TASK gives MnRu₂Li [R3̄m] (at 9 GPa) a net magnetic moment of 0.00 μB/atom.
DFT (PBEsol) gives Co [I4/mmm] a net magnetic moment of 1.74 μB/atom. As measured, Co (P63/mmc) has a saturation moment per atom of 1.7 μB (0 K).
SCAN gives Cu₂CoAl₃ [P4/mmm] a net magnetic moment of 0.13 μB/atom.
r2SCAN meta-GGA gives CrV2ZnN [P4/mmm] (on the lattice of CrFe2ZnN) (remark: doubtful) a net magnetic moment of 0.00 μB/atom.
HSE06 hybrid DFT gives Rb₂NiF₅ [P4/mmm] (spins alternating (100) planes) a net magnetic moment of 0.00 μB/atom.
r2SCAN meta-GGA gives FeRuPt₄Ni₄ [P4mm] (+1.5% biaxial strain in the (110) plane) a net magnetic moment of 0.79 μB/atom.
r2SCAN+rVV10 gives Co4RhNi [P-6m2] a net magnetic moment of 1.43 μB/atom.
DD-RSH-CAM predicts that BaSrCrNbO₆ [F4̄3m] (spins alternating (111) planes) has a net magnetic moment of 0.00 μB/atom.
HSE06 hybrid DFT gives WCo₄Pt [F4̄3m] a net magnetic moment of 0.96 μB/atom.
v2-sregTM gives UIr₂Ge₂ [I4/mmm] (remark: not the ground state) a net magnetic moment of 0.50 μB/atom.
mBEEF predicts that NaCl-type PuSb (+0.75% biaxial strain in the (001) plane) has a net magnetic moment of 2.51 μB/atom. Experiment gives unstrained PuSb (Fm-3m) a saturation moment per atom of 0.34 μB (single crystal, 5 K, SQUID magnetization).
HSEsol gives LaEuAg₂Cu₂Ge₄ [C222] a net magnetic moment of 0.70 μB/atom.
PBEsol+SOC predicts that FeCo2Pt [P4/mmm] has a net magnetic moment of 1.57 μB/atom.
r2SCAN meta-GGA predicts that Cr₂PdSe₆ [P3̄1m] (at 2 GPa) has a net magnetic moment of 0.53 μB/atom.
DFT (PBEsol) gives ScCo2Ga [Cmcm] (on the lattice of ScPt2Ga) a net magnetic moment of 0.47 μB/atom. In the lab, unstrained ScCo2Ga (Fm-3m) shows a saturation moment per atom of 0.125 μB (at 4.2 or 5 K).
TM gives Zr₂Cr₂CN₃ [Imm2] (spins ferromagnetic) a net magnetic moment of 0.16 μB/atom.
MVS gives L12 TiCo₃ (-1.5% biaxial strain in the (110) plane) (remark: doubtful) a net magnetic moment of 0.70 μB/atom.
DFT (PBEsol) predicts that V3Se4 [P-1] (+0.75% uniaxial strain along [100]) has a net magnetic moment of 0.00 μB/atom.
HSE06 hybrid DFT predicts that LuCoGaO₄ [Cm] has a net magnetic moment of 0.00 μB/atom.
DFT (PBEsol) gives Sr₂Mn₄Si₃Ge [Amm2] (at 4 GPa) a net magnetic moment of 0.75 μB/atom.
TM gives FeCo₃B₄ [Pmm2] a net magnetic moment of 0.06 μB/atom.
r2SCAN meta-GGA predicts that Cs2ReF6 [P-3m1] (+1.5% biaxial strain in the (0001) plane, other dimensions held) has a net magnetic moment of 0.33 μB/atom.
DFT (PBEsol) gives Ni3In [P63/mmc] (+4.5% biaxial strain in the (0001) plane) a net magnetic moment of 0.09 μB/atom.
BEEF-vdW predicts that AlB2-type CrB₂ (-1.5% biaxial strain in the (0001) plane) has a net magnetic moment of 0.37 μB/atom.
DFT (PBEsol) predicts that Fe₆PbSi [R3̄m] has a net magnetic moment of 1.38 μB/atom.
DFT (PBEsol) gives Sc₂Co₉Ga [P4/mmm] a net magnetic moment of 0.91 μB/atom.
r2SCAN meta-GGA gives MnPtPdZn [F4̄3m] (at 4 GPa) a net magnetic moment of 1.11 μB/atom.
DFT-LDA gives FeCo₂Sn [P4/mmm] (remark: doubtful: it relaxed to a cell whose proportions differ from the given one's by over 8%) a net magnetic moment of 1.05 μB/atom. When FeCo2Sn (Fm-3m) is measured, the saturation moment per atom is 1.295 μB (film, 5 K, magnetometry).
BEEF-vdW predicts that Co₃Ga₂SnGe [C2/c] (spins ferromagnetic) has a net magnetic moment of 0.15 μB/atom.
DFT-LDA gives MnPtNi₂N [P4/mmm] (spins up-up-down) a net magnetic moment of 0.23 μB/atom.
r2SCAN meta-GGA predicts that Mg3MnO4 [Pmmm] (-1.6% biaxial strain in the (010) plane) has a net magnetic moment of 0.00 μB/atom.
r2SCAN meta-GGA predicts that LiMn₃O₆ [C2/m] has a net magnetic moment of 1.00 μB/atom.